formula, space group, system, observed, method, result
monoclinic BaIrO₃, #12, neutral O vacancy defect (VO), -, r²SCAN, net magnetic moment of the vacancy supercell relative to the pristine supercell 0.15 μ_B
orthorhombic GdLuScH₃O₃, #44, -, -, r²SCAN, volume per atom 11.3 Å³/atom
ZnScAlO4, R3m, Co on Zn's site, -, "the study of a defect (r2SCAN, against HSE06's band edges)", mid-gap defect formation energy in the most favourable chemical-potential limit 0.15 eV
orthorhombic La₃NiBi(101) surface, #62, spin polarisation off, -, r²SCAN, work function φ 2.61 eV
orthorhombic BiV₃O₉, #20, -, -, r²SCAN, depth of the hole polaron level 1.39 eV; self-trapping energy E_ST of a hole 0.57 eV
orthorhombic CaYSiO₃N, #62, -, -, "an estimate of Ce³⁺'s light (PBEsol ΔSCF and a learned potential's force constants, scaled to measurement)", estimated photon energy of 5d → 4f emission from trivalent cerium 2.01 eV
cubic Co₂₈Al, #217, -, -, r²SCAN, volume per atom 10.9 Å³/atom
Li3LaAs2, R-3m, -, -, r²SCAN, formation energy from the elements -1.01 eV atom⁻¹
Zn2TiO4, R-3, -, "Zn2TiO4 (spinel, Fd-3m): formation enthalpy = -1652.1 kJ/mol (298.15 K)", r2SCAN+rVV10, formation energy from the elements -2.35 eV atom⁻¹
monoclinic Cu₂Ta₄O₁₁, #15, -, -, r2SCAN+U, formation energy from the elements -2.71 eV atom⁻¹
Cu21Mn3Si3O12(PO4)5, P1, -, -, r²SCAN, G 22 GPa; modulus of elasticity in tension 60 GPa
orthorhombic CaNb₂O₄, #35, -, -, GGA-PBEsol, D_calc 5.56 g/cc
hexagonal ZnBe₃Te₄, #186, substitutional As on the Te site (AsTe), -, "the study of a defect (r2SCAN, against HSE06's band edges)", mid-gap defect formation energy in the most favourable chemical-potential limit -0.11 eV
orthorhombic BaB₄O₇, #31, -, -, r²SCAN, G 129 GPa; modulus of elasticity in tension 308 GPa
cubic Pr₄MgNi, #216, -, -, r²SCAN, K_0 43 GPa
tetragonal Mn₄Al₅Sn, #129, -, -, r²SCAN, volume per atom 15.8 Å³/atom
monoclinic ordered Sn₀.₅Si₀.₅F₃, #15, -, -, r2SCAN+rVV10, D_calc 4.42 g/cc; E_compound − E_competing phases -47 meV/atom; cohesive energy (E_coh) 4.79 eV atom⁻¹
trigonal Ti₃Ga₂N₂(0001) surface, #164, sites: 2, -, "RPA, on RPBE's structures", ΔE_ads of CO at the RPA level 0.03 eV
tetragonal Sc₄TeS₄, #87, -, -, r²SCAN, K_0 79 GPa
tetragonal Rb₂Cu₂HfSe₄, #132, -, -, r²SCAN, K_0 30 GPa
cubic Sm₃Os₄Ge₁₃(110) surface, #223, -, -, r²SCAN, surface energy 1.21 J/m^2
La₂Hf₂O₇ pyrochlore, -, -, -, "r2SCAN+U, at the ground state's structure", predicted Ce³⁺ 5d level position below the host CBM 0.60 eV
tetragonal Cu₂Ga₂Si₃P₄Se₄, #81, -, -, HSE, formation energy from the elements -0.44 eV atom⁻¹
cubic Mn₂AlTe₄, #227, -, -, r²SCAN, volume per atom 28.3 Å³/atom